1. Sn2Cu5S7 (C2), +2.4% biaxial strain in the (100) plane: PBEsol calculated VBM–CBM gap 0.0 eV; vs experimental value: Sn2Cu5S7 (C2): optical gap 1.45 eV (film, 298 K, slight Cu2-xS impurity, Tauc plot)
2. Co2MgCaSi2 (P-3m1, no. 164), under 3 GPa pressure: r2SCAN volume per atom 16 Å^3/atom
3. Mo2SSe3 (Cm, no. 8): rev-vdW-DF2 E_f -0.6 eV atom⁻¹
4. Li3AuCl4 (R3m): PBEsol volume per atom 21 Å^3/atom
5. Rb3ReO4 (Imm2), +1.2% uniaxial strain along [001]: AM05 uniaxial stress (+ tensile, − compressive) 0.266 GPa
6. Sc2Si4O11 (P-1): vdW-DF2 (remark: doubtful: it includes the strain energy of another functional's geometry) E_f -3.1 eV atom⁻¹
7. LiH3N3C3Se3Cl (R3m, no. 160): HSE06+D3 unit-cell parameter a 8.979 Å, unit-cell edge length c 10.89 Å, crystal density 2.361 g/cm3, mean distance to the closest neighbouring atom 1.417 Å, minimum first-shell distance around H 1.018 Å, largest H–ligand distance in the first coordination shell 1.018 Å
8. scheelite ZrGeO4, shear strain of +6.75% between the [100] and [001] directions: mBJ calculated VBM–CBM gap 5.2 eV
9. Cd5MgSe6 (C222, no. 21): RS-DDH calculated VBM–CBM gap 1.8 eV
10. GaAl4N4As (I-4m2, no. 119), uniaxial [001] strain of +3%, laterally clamped: r2SCAN index of refraction at 193 nm 2.552, optical extinction coefficient at a wavelength of 193 nm 1.801
11. BiLiK2 (Cmcm, no. 63): PBEsol unit-cell parameter a 10.60 Å, length of lattice vector b 8.696 Å, unit-cell edge length c 6.312 Å, crystal density 3.357 g/cm3, mean distance to the closest neighbouring atom 3.178 Å
12. Ni2Mn (C2/m, no. 12), uniaxial [010] strain of +2.25%, laterally clamped: r2SCAN near-Fermi-level density of states (DOS, window half-width ≈ 0.4 eV) 1.029 states/eV per atom, maximum local spin moment 3.684 μB
13. B2 RhFe (Pm-3m, no. 221): r2SCAN volume per atom 13 Å^3/atom; vs experimental value: volume 13.41 Å³/atom (diffraction)
14. AuRbCs4O2S (P4/mmm, no. 123): SevenNet-0 (machine-learned potential) volume per atom 37 Å^3/atom
15. NiCo6Ti5 (Immm, no. 71), under 3 GPa pressure: r2SCAN calculated VBM–CBM gap 0.0 eV
16. MnCoAl2 (P4/mmm): PBEsol crystal density 5.918 g/cm3, mean distance to the closest neighbouring atom 2.482 Å, unit-cell parameter a 4.076 Å, unit-cell edge length c 2.835 Å, Mn-site bond length averaged over the 8 nearest neighbours 2.482 Å